Simulation summary

| crystal | symmetry | system | theory | remark | result | measured |
|---|---|---|---|---|---|---|
| LaSc3 | Cmmm | - | DFT-PBEsol | - | formation energy from the elements 0.1 eV per atom | - |
| Cr3Ge | Pm-3n | - | DFT (LDA) | - | volume per atom 11 A^3/atom | - |
| CaF2-type nickel disilicide | - | - | optB88-vdW | - | volume per atom 14 A^3/atom | volume 13.17 Å³/atom (diffraction) |
| Pb3Be2S5 | R-3m, no. 166 | - | DFT-r2SCAN | - | volume per atom 20 A^3/atom | - |
| GaAl3AsSb3 | Amm2, no. 38 | - | DFT-PBEsol | - | bulk modulus B_0 56 GPa | - |
| Na2TlBiI4Br2 | P1, no. 1 | - | PBEsol+D3(BJ) | - | formation energy from the elements -1.3 eV per atom | - |
| WV2Si6 | C222, no. 21 | - | PET-OMAD-S (machine-learned potential) | - | formation energy from the elements -0.5 eV per atom | - |
| TaW5 | Cmmm, no. 65 | under uniaxial strain of -1.2% in the [001] direction | r²SCAN+D3(BJ) | - | volume per atom 16 A^3/atom | - |
| monoclinic barium bismuthate | C2/m, no. 12 | - | DFT-PBEsol | - | softest optical mode frequency at q = 0 (negative if unstable) 49.32 1/cm | - |
| half-Heusler HfIrBi | - | - | N12 | - | longitudinal sound speed in the polycrystalline material 3.965 km s⁻¹; v_t (polycrystal) 2.082 km s⁻¹; Debye temperature from elastic wave velocities 249.1 K | - |
| hafnium germanate | Cmmm, no. 65 | pressurized to 10 GPa | DFT-r2SCAN | - | cell parameter a 6.398 Å; cell length b 6.525 Å; lattice parameter c 3.015 Å; volumetric mass density 8.314 g/cm^3; avg. NN distance r_NN 1.906 Å; smallest first-neighbour distance of germanium 1.850 Å | - |
| Ti3Cu4Ga2 | P-62m, no. 189 | - | HSE12s | - | volume per atom 14 A^3/atom | - |
| Cs2ZnSnCl6 | Fm-3m, no. 225 | - | DFT-PBEsol | - | softest optical mode frequency at q = 0 (negative if unstable) 34.40 1/cm | - |
| Cs2LiScCl6 | P-3m1, no. 164 | - | PET-OMat-S (machine-learned potential) | - | isotropic shear modulus μ (Hill approximation) 5.14 GPa; VRH Young's modulus 13.50 GPa; C11 23.02 GPa; C12 7.49 GPa; C13 3.09 GPa; C33 35.84 GPa | - |
| CdSiF6 | R-3 | - | DFT-r2SCAN | - | volumetric mass density 4.285 g/cm^3; avg. NN distance r_NN 1.761 Å; cell parameter a 5.008 Å; lattice parameter c 13.62 Å; average Cd-site bond length (6 nearest neighbors) 2.234 Å | - |
| GeSiC | Imm2, no. 44 | ε = +3% along [100], all other strain components zero | DFT-HSE06 | doubtful | calculated band gap E_g 0.4 eV | - |
| ordered Mg0.6Zn0.4S | C2/m, no. 12 | - | r²SCAN+D4 | - | calculated band gap E_g 1.7 eV | - |
| cobalt distannide | Fm-3m, no. 225 | ε_biax = -1% in the (001) plane | DFT-r2SCAN | - | volume per atom 19 A^3/atom | unstrained CoSn2 (I4/mcm): volume 18.42 Å³/atom (diffraction) |
| Sb2Al3P5 | I-4m2, no. 119 | pressurized to 3 GPa | MACE-MPA-0 (machine-learned potential) | - | softest optical mode frequency at q = 0 (negative if unstable) -43.97 1/cm | - |
| SnGeSTe | Cm, no. 8 | - | DFT-PBEsol | - | volume per atom 25 A^3/atom | - |
| Cd2HgSSe2 | P3m1 | - | DFT-PBEsol | - | C44 13.34 GPa; VRH Poisson's ratio 0.370; longitudinal sound speed in the polycrystalline material 3.462 km s⁻¹; v_t (polycrystal) 1.573 km s⁻¹; Debye temperature from elastic wave velocities 175.5 K | - |
| CaCdMgSi2 | I-4m2 | - | DFT-r2SCAN | - | formation energy from the elements -0.3 eV per atom | - |
| fluorite-type PtSn2 | Fm-3m, no. 225 | ε_biax = +2.4% in the (110) plane | WC | - | average DOS within approximately ±0.2 eV of the Fermi level 0.386 states/eV per atom; mean magnitude of the group velocity on the Fermi surface 8.329 10⁵ m/s | - |
| Y2CuAl | P4/mmm | - | DFT-PBEsol | - | softest optical mode frequency at q = 0 (negative if unstable) 105.7 1/cm | - |
| antiperovskite Sc3CSn | - | - | DFT-PBEsol | - | calculated band gap E_g 0.0 eV | - |
| CuAu-ordered Ga0.5Al0.5N | P-4m2, no. 115 | - | DFT-PBEsol | - | cell parameter a 3.142 Å; lattice parameter c 4.423 Å; volumetric mass density 4.744 g/cm^3; avg. NN distance r_NN 1.908 Å; smallest first-neighbour distance of gallium 1.948 Å; distance from gallium to the furthest atom in its first coordination sphere 1.948 Å | - |
| zinc-blende GaSb | F-43m | - | DFT-HSE06 | - | calculated band gap E_g 0.8 eV | band gap 0.7 eV (ZnS type, 298 K) |
| TiV2CN2 | P3m1, no. 156 | - | DFT-HSE06 | - | formation energy from the elements -1.0 eV per atom | - |
| Nb2AuC | R-3m, no. 166 | - | DFT-r2SCAN | - | formation energy from the elements -0.5 eV per atom | - |
| copper(I) tetracyanoborate | P-43m, no. 215 | +2.4% equibiaxial strain in (111), other strain components zero | r²SCAN+D3(BJ) | - | E(ε) − E(0) 7.769 meV/atom; mean in-plane normal stress in the tension-positive convention 3.178 GPa | - |
| ordered Mg0.4Zn0.6O | I4/mmm, no. 139 | - | MACE-MPA-0 (machine-learned potential) | - | volume per atom 10 A^3/atom | - |
| rock-salt ScN | Fm-3m | +3% biaxial strain in the (110) plane, other dimensions held | DFT-PBEsol | without LO-TO splitting | top zone-centre optical mode 265 1/cm | ScN (Fm-3m): highest zone-centre phonon 340.7 cm⁻¹ (film, spectroscopic ellipsometry) |